DFT results

* SiSn (space group Pmm2), (100) surface, 14.9 Å film, hydrogen-capped: DFT-HSE06 ionization potential (IP) 4.8 eV
* WMoS$_3$Se (space group P3m1), Fe-for-Mo substitution (Fe$_{Mo}$), 1 in 4: DFT (LDA) net spin magnetic moment per cell 2 μ_B, largest atomic spin magnetic moment 1.607 μ_B
* (010)-oriented Sc$_2$In$_3$AlN$_6$ surface (space group C2/m), 9.6 Å film: DFT-HSE06 calculated lowest direct bandgap 1.249 eV
* Ge$_2$SeTe (space group P2$_1$/m), sheet, 1 layer: HSE06@PBE electron affinity (EA) 3.1 eV
* Co$_2$PtNi (space group Pmmm): TPSS (remark: doubtful: it includes the strain energy of another functional's geometry) formation enthalpy 0.0 eV atom⁻¹
* Al$_3$S$_4$ (space group I4$_1$/amd), Ga-for-Al substitution (Ga$_{Al}$) (6-fold site), 1 in 12: PET-OMAD-S (machine-learned potential) energy of substitution 0.6 eV
* YSc2N3 (space group Pmmm): AM05 calculated energy gap 0.0 eV
* RhCuAg$_2$ (space group Cmmm): DFT (LDA) (remark: doubtful: it includes the strain energy of another functional's geometry) formation enthalpy 0.2 eV atom⁻¹
* CdZnSe$_2$ (space group R3m): HSE06@PBE calculated lowest direct bandgap 1.604 eV [observed: CdZnSe2 (alloy, F-43m): band gap = 2.1 eV (experimental value quoted from Adachi's 2009 compilation)]
* TiSi3O8 (space group Cmmm), neutral O vacancy (site 2 of 3), 24-atom cell: PBE0 (remark: doubtful) calculated widest band gap in the vicinity of the Fermi level 2.786 eV
* 2H-WSe$_2$, neutral native Se interstitial (Se$_{i}$), 24-atom cell, W-rich: PBE+D3(BJ) formation enthalpy 4.7 eV
* KTaS$_3$ (space group R3m): DFT-PBEsol (remark: doubtful: the gap is so narrow that the bands may be inverted) conduction-band effective mass 0.37 m0